| crystal | space group | system | functional | volume [Å³ per atom] | experiment |
|---|---|---|---|---|---|
| ordered CdSe<sub>0.5</sub>Te<sub>0.5</sub> | P3m1, trigonal | biaxially strained by -3% in the (0001) plane | PBE | 31.5 | - |
| GeSiO4 | Cmmm | -2% biaxial strain in the (100) plane | RPBE | 8.8 | - |
| Ti3SeS2 | P-6m2 | +1% uniaxial strain along [0001] | PET-OMat-S (machine-learned potential) | 15.8 | - |
| Nb3Si | Pm-3m | - | PBEsol | 16.3 | volume 18.79 Å³/atom (diffraction) |
| PbIrPAs | P3m1, trigonal | - | r²SCAN | 25.1 | - |
| Pb<sub>2</sub>ZnSe<sub>3</sub> (lead zinc selenide) | I4/mmm, tetragonal | - | optB88-vdW | 27.1 | - |
| CSiO<sub>4</sub> | Imm2, orthorhombic | - | r²SCAN | 12.3 | - |
| Ge5SiN8 | R-3m | +0.75% biaxial strain in the (11-20) plane | PBE | 10.1 | - |
| CdZn<sub>5</sub>O<sub>6</sub> (cadmium zinc oxide) | Cm, monoclinic | +2% strain applied along the [100] axis | PBE | 13.2 | - |
| Ti<sub>4</sub>CN | I-4m2, tetragonal | +2% strain applied along the [100] axis | LDA | 12.5 | - |
| VTiC<sub>2</sub> (vanadium titanium carbide) | P4/mmm, tetragonal | - | PBE | 9.6 | - |
| ZrTiC2 | R-3m | - | PET-OMAD-S (machine-learned potential) | 11.3 | - |
| ordered WSe<sub>1.25</sub>Te<sub>0.75</sub> | Cm, monoclinic | - | MACE-MPA-0+D3(BJ) (machine-learned potential) | 22.3 | - |
| Hg3ZnSe2TeS | Pm | -2% biaxial strain in the (001) plane | MACE-MPA-0 (machine-learned potential) | 29.0 | - |
| wurtzite beryllium telluride | P6<sub>3</sub>mc, hexagonal | biaxially strained by -2.4% in the (0001) plane | SevenNet-l3i5 (machine-learned potential) | 22.1 | - |
| VHfTaC<sub>3</sub> (vanadium hafnium tantalum carbide) | P3m1, trigonal | - | PET-OMAD-S (machine-learned potential) | 10.6 | - |